rhombohedral Sn₂Pb₃Se₂Te₃ (No. 160) by GGA-PBEsol (remark: doubtful: the gap is so narrow that the bands may be crossed or inverted) => computed Eg (direct) 0.123 eV
orthorhombic MgHg₂Te₃ (No. 44) by DD-RSH-CAM => computed Eg (direct) 1.131 eV
monoclinic magnesium tin nitride (No. 8) by HSE => computed Eg (direct) 1.683 eV [experiment: MgSnN2 (alloy, Fm-3m): band gap = 2.3 eV]
tetragonal Pb₂Hg₂ZnS₅ (No. 119) by SCAN+rVV10 => computed Eg (direct) 1.135 eV
tetragonal Ga₂BAs₃ (No. 119) by HSE12 => computed Eg (direct) 1.615 eV
tetragonal Li₂BeGeSe₄ (No. 82), with the lattice vectors of Li₂BeSiSe₄ by TM => computed Eg (direct) 2.568 eV
monoclinic KNa₂Sc₃Se₆ (No. 8) by HSE => computed Eg (direct) 2.878 eV
ilmenite-type calcium tin oxide, uniaxial ε_[112̄0] = -3%, ε⊥ = 0 by CAM-B3LYP => computed Eg (direct) 8.468 eV, E_strained − E_unstrained 10.25 meV atom⁻¹, σ (uniaxial, tension positive) -8.278 GPa
triclinic Sb₂SnSe₅ (No. 1), biaxial ε∥ = -1.6%, (001) plane by rev-vdW-DF2 => computed Eg (direct) 1.310 eV
wurtzite magnesium telluride (No. 186), [112̄0]–[0001] shear strain: +1.5% by GGA-PBEsol => computed Eg (direct) 2.363 eV [experiment: unstrained MgTe (β, wurtzite, P63mc): band gap = 3.49 eV (direct)]
orthorhombic Zn₃STe₂ (No. 36) by HSE => computed Eg (direct) 2.546 eV
CsRbGeBr4 (I4mm), -2% biaxial strain in the (110) plane by HSEsol => computed Eg (direct) 1.593 eV
MgCd3O4 (P-43m), +0.75% uniaxial strain along [110] by TPSS => computed Eg (direct) 0.505 eV
tetragonal LaZrTaO₆ (No. 102) by HSE => computed Eg (direct) 4.719 eV
monoclinic ZrTi₂O₆ (No. 8) by DD-RSH-CAM => computed Eg (direct) 5.925 eV
monoclinic Li₅VO₅ (No. 12), with the lattice vectors of Li₅NbO₅ by HSE => computed Eg (direct) 3.092 eV
orthorhombic ScBa₂TaO₆ (No. 38) by RS-DDH => computed Eg (direct) 3.516 eV [experiment: ScBa2TaO6 (Fm-3m): band gap = 4.66 eV (powder, diffuse reflectance)]
orthorhombic Rb₂TlSbO₄ (No. 44) by PBEsol0 => computed Eg (direct) 4.629 eV
rhombohedral Sb₂Se₂Te (No. 166), at 3 GPa by r2SCAN+D3(BJ) => computed Eg (direct) 0.326 eV
chalcopyrite silver indium telluride, at 2 GPa by HISS => computed Eg (direct) 1.490 eV [experiment: AgInTe2 (I-42d) at ambient pressure: smallest direct gap = 1.12 eV (300 K, absorption)]
SiN2 (Pa-3), +1.5% uniaxial strain along [110], other dimensions held by DFT-LDA => computed Eg (direct) 5.449 eV
Hf4TiS6Se4 (P3m1) by BEEF-vdW => computed Eg (direct) 0.306 eV
Mg2CdZn3O6 (P3m1), +1.6% biaxial strain in the (10-10) plane by r²SCAN => computed Eg (direct) 1.761 eV
tetragonal RhNbO₄ (No. 109) by DD-RSH-CAM+SOC => computed Eg (direct) 3.197 eV
orthorhombic InSbSe₃ (No. 36), +3% axial strain in the [100] direction by HSE06+D3(BJ) => computed Eg (direct) 1.319 eV [experiment: unstrained InSbSe3 (Pnma): band gap = 0.92 eV (optical measurement)]
cubic NbRuAs (No. 216) by HSE => computed Eg (direct) 2.547 eV, hole effective mass (harmonic mean over directions) 0.563 m₀, arithmetic mean of the Voigt and Reuss shear moduli 81.89 GPa, VRH-averaged elastic modulus E 217.6 GPa, elastic stiffness constant C11 301.0 GPa, elastic stiffness constant C12 166.9 GPa
trigonal CsPbInCl₆ (No. 149), uniaxial ε_[112̄0] = -2.4%, ε⊥ = 0 by PBEsol+D3(BJ) => computed Eg (direct) 3.552 eV
orthorhombic Ba₂Mg₂SeS₃ (No. 25), uniaxial ε_[001] = +2%, ε⊥ = 0 by DD-r2SCANH => computed Eg (direct) 3.783 eV
orthorhombic sulphur dioxide (No. 26) by HSE06+D3(BJ) => computed Eg (direct) 6.166 eV
CsIO3 (Pmn21) by PBEsol+D3(BJ) => computed Eg (direct) 1.619 eV [experiment: CsIO3 (R3m): band gap = 4.2 eV (powder)]
tetragonal potassium telluride (No. 129) by GGA-PBEsol => computed Eg (direct) 1.830 eV
Bi2Ti4O11 (C2/m), -1% biaxial strain in the (001) plane by GGA-PBEsol => computed Eg (direct) 2.545 eV